compound	space group	case	method	remark	result	experimental value
orthorhombic Ba3Sb2O	Pbam, no. 55	-	r²SCAN+SOC	The undoped crystal's own electrons and holes change the coefficient by 10 μV/K or more up to 10¹⁸ per cm³ at 600 K and up to 10¹⁹ at 900 K, and the second set's often at heavier doping and lower temperature too. Those values, of which some even have their sign reversed, hang on the gap, and on giving electrons and holes the same relaxation time. r2SCAN usually makes a gap too narrow. HSE06 gives these bands a gap of 0.90 eV	intrinsic Seebeck coefficient at room temperature with DOS scattering 149 μV K⁻¹; intrinsic Seebeck coefficient at 600 K with DOS scattering -27 μV K⁻¹; intrinsic Seebeck coefficient at 900 K with DOS scattering -22 μV K⁻¹	-
MgH2Se2O8	P21/c	at 300 K	r2SCAN meta-GGA	-	frequency at which the normalised accumulated lattice thermal conductivity for 100 nm crystallites reaches 50% 58 1/cm	-
tetragonal TaP(001) with an anti-ThCr2Si2-type La2BiO2(103) overlayer	-	-	r²SCAN+rVV10	the work of separation and contact potential missed their lab checks	ideal work of separation (W_sep) 0.86 J m⁻²; contact potential difference Φ(La2BiO2) − Φ(TaP) -0.82 eV	-
tetragonal Ca5Au2Bi	I4/mcm, no. 140	Au-197 Mossbauer data	r2SCAN meta-GGA	-	Au quadrupole splitting -1.10 mm/s; electric field gradient V_zz at Au -10.4 ×10²¹ V/m²; EFG asymmetry parameter η at the Au site 0.13	-
monoclinic Au(NO2)(NO3)4	P2_1/c, no. 14	-	r²SCAN+rVV10	-	electric field gradient V_zz at Au 6.96 ×10²¹ V/m²; EFG asymmetry parameter η at the Au site 0.77; magnitude of the Au quadrupole coupling constant 92.1 MHz; highest nuclear quadrupole resonance frequency of gold 50.4 MHz	-
monoclinic Ag2IrO4	C2/m, no. 12	-	r2SCAN meta-GGA	-	electric field gradient V_zz at Ir -10.1 ×10²¹ V/m²; EFG asymmetry parameter η at the Ir site 0.51; magnitude of the Ir quadrupole coupling constant 198 MHz; highest nuclear quadrupole resonance frequency of iridium 103 MHz	-
triclinic Nd2Cu(SO4)2(TeO3)2	P-1, no. 2	temperature: 600 K	r2SCAN meta-GGA	-	wavenumber below which vibrational modes carry 90% of the heat current 299 1/cm	-
orthorhombic Rb2HgPb	Cmcm, no. 63	-	r2SCAN meta-GGA	-	magnitude of the Hg quadrupole coupling constant 510 MHz; highest nuclear quadrupole resonance frequency of mercury 260 MHz	-
trigonal ordered W0.25Mo0.75Te0.5Se1.5	P3m1, no. 156	free holes	HSE06+SOC	-	absolute Seebeck coefficient S(T = 300 K) at doping level N = 1e+21 cm⁻³ 25 μV K⁻¹	-
orthorhombic ordered Hg0.25Cd0.75S	Pmn2_1, no. 31	-	r²SCAN+SOC	-	intrinsic carrier density at 600 K 3e+14 cm^-3	-
As1.267Sb0.733Te3	R-3m, no. 166	disordered solid solution	HSE06 hybrid DFT	-	theoretical minimum direct band gap 0.62 eV; theoretical band gap bowing parameter 0.21 eV	-
triclinic C12H24MnN6O8	P-1, no. 2	-	r²SCAN+SOC	-	magneto-crystalline anisotropy energy density K_MCA 0.0014 MJ/m³; magnetocrystalline anisotropy energy 0.0038 meV per magnetic atom	-
tetragonal Lu2OsPd	P4/mmm, no. 123	-	r2SCAN meta-GGA	-	electric field gradient V_zz at Os 13.5 ×10²¹ V/m²; EFG asymmetry parameter η at the Os site 0.00	-
hexagonal K3ScSi2O7	P6_3/mmc, no. 194	temperature: 300 K	r2SCAN meta-GGA	-	heat-carrier mean free path (median) 2.6 nm; median phonon lifetime (heat-carrying modes) 1.0 ps	-
TiN(001) on top of MoO2(−101) (tugarinovite type)	-	-	r²SCAN+rVV10	this method failed its lab check	contact angle 76 deg	-
TiN(001) on top of Mo2C(101) (ζ-Fe2N type)	-	-	r²SCAN+rVV10	-	separation work 2.86 J m⁻²; work of adhesion (capped at twice the metal surface energy) 2.86 J m⁻²; contact angle 42 deg	-
Ba8PdAu2In	P2/m	-	r2SCAN meta-GGA	-	electric field gradient V_zz at Au -2.91 ×10²¹ V/m²; EFG asymmetry parameter η at the Au site 0.91	-
orthorhombic WCr3B2	Fmm2, no. 42	-	r2SCAN meta-GGA	The state that began with all its spins parallel has moments of quite other sizes, and lies 9.3 meV per spin above this order in r2SCAN, which is far less than in the model. So its spins don't follow the model, and none of these values can be relied on	paramagnetic Curie temperature θ_p -99 K	-
orthorhombic Bi2NiRuO8	Cmmm, no. 65	-	r2SCAN meta-GGA	-	paramagnetic Curie temperature θ_p -109 K	-
orthorhombic SrYCuTe2S	Cmcm, no. 63	-	r²SCAN+SOC	The undoped crystal's own electrons and holes change the coefficient by 10 μV/K or more up to 10¹⁸ per cm³ at 900 K, and the second set's often at heavier doping and lower temperature too. Those values hang on the gap, and on giving electrons and holes the same relaxation time. r2SCAN usually makes a gap too narrow. HSE06 gives these bands a gap of 1.04 eV	undoped c-axis Seebeck coefficient at room temperature -389 μV K⁻¹	-
tetragonal EuNi2Ge2	I4/mmm, no. 139	-	r²SCAN+U	-	Neel temperature 16 K; mean-field critical temperature 27 K; paramagnetic Curie temperature θ_p 8.8 K	Néel temperature = 30 K (ThCr2Si2 type), Curie-Weiss temperature = -9.7 K (for Eu, from the magnetic susceptibility, on a single crystal)
orthorhombic La4SiO8	Pnma, no. 62	conduction electrons	r²SCAN+SOC	The electrons are so heavy that they may hop rather than move in bands, which the calculation assumes	maximum S²σ/τ at room temperature 9.5 ×10¹⁰ W/(m K² s); maximum S²σ/τ at 600 K 15 ×10¹⁰ W/(m K² s); maximum S²σ/τ at 900 K 16 ×10¹⁰ W/(m K² s)	-
monoclinic ZnSnSbP	Cc, no. 9	-	r²SCAN+rVV10	-	Zn a-axis RMS displacement at 298 K 0.112 angstrom; root-mean-square displacement of zinc atoms along b at 298 K 0.113 angstrom; u_rms of Zn along c at 298 K 0.113 angstrom; Sn a-axis RMS displacement at 298 K 0.099 angstrom; root-mean-square displacement of tin atoms along b at 298 K 0.099 angstrom; u_rms of Sn along c at 298 K 0.096 angstrom	-
monoclinic Ni4IrCu3	P2/c, no. 13	-	r2SCAN meta-GGA	-	electric field gradient V_zz at Ir -0.52 ×10²¹ V/m²; EFG asymmetry parameter η at the Ir site 0.71; magnitude of the Ir quadrupole coupling constant 10.3 MHz; highest nuclear quadrupole resonance frequency of iridium 5.57 MHz	-